Computed values

We ran MEAM (force field) on Mn2FeCo3Ni6 [Pmm2] (-0.8% (001) biaxial strain) and found that its mean atomic volume is 11 A^3/atom.
We ran PET-MAD-S 1.6 (machine-learned potential) on aluminium nitride [F-43m] and found that its mean atomic volume is 10 A^3/atom. When AlN (P63mc) is measured, the volume is 10.43 Å³/atom (diffraction).
When CuAu-type copper indium selenide (uniaxial [001] strain of +3%) is calculated with PET-OMat-S (machine-learned potential), the mean atomic volume is 26 A^3/atom. Measurements on unstrained CuInSe2 (I-42d) find a volume of 24.24 Å³/atom (diffraction).
When GaTiO3 [Pm-3m] is calculated with DFT-PBE, the mean atomic volume is 12 A^3/atom.
We ran DFT-PBE on NbZr3O8 [I4/mmm] and found that its mean atomic volume is 11 A^3/atom.
When ZrSnS2Se2 [P3m1] (+2% uniaxial strain along [1-100]) is calculated with PET-MAD-S 1.6+D3(BJ) (machine-learned potential), the mean atomic volume is 25 A^3/atom.
We ran RPBE on rutile niobium(IV) oxide [P42/mnm] and found that its mean atomic volume is 12 A^3/atom. When NbO2 (I41/a) is measured, the volume is 11.68 Å³/atom (diffraction).
When ordered Ta0.25Nb0.75Co2 [R3m] (-3% (0001) biaxial strain) is calculated with DFT-PBEsol, the mean atomic volume is 12 A^3/atom.